{"formula": "HfNbTi2Si4", "sg": "No. 25", "case": "under an applied pressure of 3 GPa", "xc": "PBE", "mean atomic volume [Å^3/atom]": 15.4}
{"formula": "Sn3SSeTe", "sg": "P3m1", "xc": "r²SCAN", "mean atomic volume [Å^3/atom]": 28.4}
{"formula": "MnFe3N", "sg": "No. 123", "xc": "PBEsol", "mean atomic volume [Å^3/atom]": 10.4}
{"formula": "AuCd", "sg": "P-6m2", "xc": "CHGNet 0.3.0 (machine-learned potential)", "remark": "doubtful: it relaxed to a cell whose proportions differ from the given one's by over 8%", "mean atomic volume [Å^3/atom]": 20.3, "experimental value": "AuCd (Pm-3m): volume 18.30 Å³/atom (diffraction)"}
{"formula": "Ti4AlN3 MAX phase", "case": "biaxial ε∥ = +3%, (0001) plane", "xc": "PET-OMAD-S+D3(BJ) (machine-learned potential)", "mean atomic volume [Å^3/atom]": 11.1, "experimental value": "unstrained Ti4AlN3 (P63/mmc): volume 11.33 Å³/atom (diffraction)"}
{"formula": "ordered Hg0.5Zn0.5S", "sg": "No. 156", "case": "+1.5% uniaxial strain parallel to [11-20]", "xc": "Stillinger-Weber (force field)", "mean atomic volume [Å^3/atom]": 22.4}
{"formula": "FeB", "sg": "No. 63", "xc": "MACE-MPA-0 (machine-learned potential)", "mean atomic volume [Å^3/atom]": 7.8, "experimental value": "FeB (Pnma): volume 8.23 Å³/atom (300 K, diffraction)"}
{"formula": "AuAlTeSe", "sg": "No. 25", "case": "under an applied pressure of 6 GPa", "xc": "PET-OMAD-S+D3(BJ) (machine-learned potential)", "mean atomic volume [Å^3/atom]": 20.2}
{"formula": "Y5Si3C", "sg": "No. 193", "case": "+3.6% uniaxial strain parallel to [1-100]", "xc": "MACE-MPA-0 (machine-learned potential)", "mean atomic volume [Å^3/atom]": 22.4}
{"formula": "InAlO3", "sg": "No. 221", "xc": "PBE", "mean atomic volume [Å^3/atom]": 10.3}
{"formula": "orthorhombic ZnSb", "sg": "Pbca", "case": "+2% uniaxial strain along [100]", "xc": "MACE-MPA-0+D3(BJ) (machine-learned potential)", "mean atomic volume [Å^3/atom]": 24.5, "experimental value": "unstrained ZnSb (Pbca): volume 24.41 Å³/atom (diffraction)"}
{"formula": "simple cubic Ge", "sg": "No. 221", "xc": "LDA", "mean atomic volume [Å^3/atom]": 19.1, "experimental value": "Ge (Fd-3m): volume 22.64 Å³/atom (298 K, diffraction)"}
{"formula": "delafossite CuRhO2", "sg": "R-3m", "case": "+0.8% uniaxial strain along [1-100]", "xc": "PBEsol", "mean atomic volume [Å^3/atom]": 11.8, "experimental value": "unstrained CuRhO2 (R-3m): volume 11.71 Å³/atom (diffraction)"}
{"formula": "Hg3SeTe2", "sg": "No. 156", "case": "-1.2% uniaxial strain parallel to [0001]", "xc": "Stillinger-Weber (force field)", "mean atomic volume [Å^3/atom]": 31.6}
{"formula": "AgCu2Sn", "sg": "No. 38", "case": "biaxial ε∥ = +0.75%, (100) plane", "xc": "optB88-vdW", "mean atomic volume [Å^3/atom]": 16.5}
{"formula": "KNO3", "sg": "No. 160", "case": "+1% uniaxial strain parallel to [1-100]", "xc": "LDA", "remark": "doubtful: it relaxed to a cell whose proportions differ from the given one's by over 8%", "mean atomic volume [Å^3/atom]": 13.2, "experimental value": "unstrained KNO3 (R3m): volume 15.92 Å³/atom (diffraction)"}
{"formula": "NbNi2Ga", "sg": "No. 123", "xc": "PET-OMat-S (machine-learned potential)", "mean atomic volume [Å^3/atom]": 13.3}
{"formula": "Zn2SnGeO6", "sg": "No. 146", "xc": "MACE-MPA-0 (machine-learned potential)", "mean atomic volume [Å^3/atom]": 11.1}
{"formula": "Sn3Si5C4Ge4", "sg": "No. 156", "case": "under an applied pressure of 10 GPa", "xc": "PBEsol", "mean atomic volume [Å^3/atom]": 16.1}
{"formula": "SnMgO2", "sg": "No. 99", "xc": "LDA", "mean atomic volume [Å^3/atom]": 16.7}
{"formula": "8H-ZnS", "xc": "PET-OMAD-S (machine-learned potential)", "mean atomic volume [Å^3/atom]": 19.2, "experimental value": "volume 19.71 Å³/atom (8-layer polytype, diffraction)"}
{"formula": "PrNi2Sb2", "sg": "I4/mmm", "xc": "PET-OMat-S (machine-learned potential)", "remark": "not the ground state", "mean atomic volume [Å^3/atom]": 20.5}
{"formula": "RhGe", "sg": "No. 221", "xc": "PBE", "mean atomic volume [Å^3/atom]": 14.6, "experimental value": "RhGe (Pnma): volume 15.01 Å³/atom (diffraction)"}
{"formula": "CoNi3Si8", "sg": "No. 47", "case": "biaxial ε∥ = -1.5%, (001) plane", "xc": "GFN1-xTB (tight binding)", "mean atomic volume [Å^3/atom]": 14.4}
{"formula": "AuSbPBr", "sg": "No. 156", "case": "under an applied pressure of 2 GPa", "xc": "PET-MAD-S 1.6 (machine-learned potential)", "mean atomic volume [Å^3/atom]": 22.1}
{"formula": "AlBCS", "sg": "No. 156", "xc": "r²SCAN+rVV10", "mean atomic volume [Å^3/atom]": 12.1}
{"formula": "RuPtGa2", "sg": "P4/mmm", "xc": "LDA", "mean atomic volume [Å^3/atom]": 13.6}
{"formula": "LaBiTi2O6", "sg": "No. 123", "case": "under an applied pressure of 8 GPa", "xc": "LAK", "mean atomic volume [Å^3/atom]": 12.3}
{"formula": "ordered Sc0.8Al0.2N", "sg": "No. 166", "case": "-2.4% uniaxial strain parallel to [0001]", "xc": "PET-MAD-S 1.6 (machine-learned potential)", "mean atomic volume [Å^3/atom]": 10.5}
{"formula": "CoNi4Si10", "sg": "No. 166", "case": "-3% uniaxial strain parallel to [0001]", "xc": "PBE", "mean atomic volume [Å^3/atom]": 13.1}
{"formula": "ordered Sn0.375Ge0.625", "sg": "No. 6", "xc": "r²SCAN", "mean atomic volume [Å^3/atom]": 27.3}
{"formula": "LaScGa2O6", "sg": "No. 121", "xc": "r²SCAN", "mean atomic volume [Å^3/atom]": 11.0}